Calculated properties

Formula; Symmetry; Case; Functional; Remark; Result; measured
ordered K0.25Li1.75O; P-43m; -; PBE+D2; -; hole effective mass (harmonic mean over directions) 3.091 mₑ; -
Zr4Ge3Sn; P3m1; +1.2% biaxial strain in the (0001) plane; PBEsol; -; lattice strain perpendicular to the (0001) planes -1.064 %; -
CdHgSSe; R3m; -1.5% uniaxial strain along [0001]; PBEsol; -; "E_strained − E_unstrained 1.212 meV/atom; σ (uniaxial, tension positive) -0.902 GPa"; -
BiSbSe2I2; P21/m; -; HSE06; -; theoretical Eg^dir 1.996 eV; -
spinel cadmium selenochromite; Fd-3m; [111] axis strained uniaxially by -1%; PBE; -; magnetization M 0.86 μB per atom; unstrained CdCr2Se4 (Fd-3m): saturation moment per atom 0.8543 μB (magnetometry)
MoAsBr; R3m; pressurized to 0.5 GPa; LDA; -; theoretical band gap Eg 0.38 eV; -
ordered Ta0.5Nb0.5P; Imm2; -; r²SCAN; -; lowest optical-branch frequency at the BZ center (negative for an imaginary mode) 160.9 cm-1; -
WMoNb2S8; -; sheet; LDA; -; IP 6.16 eV; -
InAlS3; P63/mmc; -; LDA; without LO-TO splitting; maximum zone-center phonon frequency (no LO-TO splitting) 457 cm-1; -
Ir2TiHfSi4; Pm; biaxial ε∥ = +1%, (001) plane; PBEsol; -; "longest Si–X distance (X = first-shell neighbor) 2.792 Å; lattice strain perpendicular to the (001) planes -1.175 %"; -
ordered Hf0.4Ti0.6C; R-3m; (0001) biaxial strain, ε∥ = +1%, ε⊥ = 0; PBE; -; "N(E) within ~0.2 eV of EF 0.160 states/eV per atom; E_strained − E_unstrained 3.991 meV/atom; avg. in-plane stress (+ = tension) 5.700 GPa"; -
FeTiLa2O6; P4/mmm; -; PW91; -; "N(E) within ~0.2 eV of EF 0.304 states/eV per atom; degree of spin polarisation around EF -44.71 %; largest single-site spin moment (m_max) 3.154 μ_B"; -